Calculated properties

PET-OMat-S+D3(BJ) (machine-learned potential) gives trigonal In4Al3GaS2Se6 (P3m1, trigonal) a second-order elastic constant C44 of 10.43 GPa and a highest Γ-point phonon frequency of the simulation cell of 372.4 cm^-1.

SevenNet-0 (machine-learned potential) predicts that tetragonal Mn2NiZn (P4/mmm, tetragonal) has a second-order elastic constant C44 of 51.84 GPa and a Voigt-Reuss-Hill Poisson ratio ν_VRH of 0.325.

PET-OMat-S (machine-learned potential) gives Fe2Co3Al (P4/mmm) a second-order elastic constant C44 of 130.8 GPa.

DFT (LDA) predicts that ScAlO3 (R-3) has a second-order elastic constant C44 of 114.2 GPa, a highest Γ-point phonon frequency of the simulation cell of 707.1 cm^-1, a Voigt-Reuss-Hill Poisson ratio ν_VRH of 0.296, a speed of sound (longitudinal, polycrystalline) of 9.451 km/s, a transverse wave speed cT in a polycrystalline solid of 5.083 km/s and a θD from elastic constants of 790.0 K. Measurements on ScAlO3 (Pnma) find a longitudinal speed of sound of 9.25 km/s (polycrystal, bulk density 4.15 g/cm3). Measurements on ScAlO3 (perovskite, Pnma) find a transverse speed of sound of 5.72 km/s (isotropic aggregate).

PBE+D3(BJ) gives 3R-MoS2 a second-order elastic constant C44 of 23.40 GPa. Experiment gives it a C44 of 16.9 GPa (3-layer polytype, Raman interlayer shear modes).

MACE-MPA-0 (machine-learned potential) gives rhombohedral Sn8Sb4Br3Cl (R-3m, rhombohedral) a second-order elastic constant C44 of 10.88 GPa, a highest Γ-point phonon frequency of the simulation cell of 106.5 cm^-1 and a ΔH_mix relative to Sn2SbCl (R-3m) and Sn2SbBr (R-3m) of 0.932 meV/atom.

SevenNet-l3i5 (machine-learned potential) predicts that rhombohedral Mg3CdZn4O8 (R-3m, rhombohedral) has a second-order elastic constant C44 of 48.53 GPa, a highest Γ-point phonon frequency of the simulation cell of 559.3 cm^-1, a ΔH_mix relative to MgZnO2 (R-3m) and CdZnO2 (R-3m) of 34.23 meV/atom, a Voigt-Reuss-Hill Poisson ratio ν_VRH of 0.345, a speed of sound (longitudinal, polycrystalline) of 6.397 km/s and a transverse wave speed cT in a polycrystalline solid of 3.110 km/s.

MACE-MPA-0 (machine-learned potential) gives LiGaAsI (R3m) a second-order elastic constant C44 of 10.60 GPa.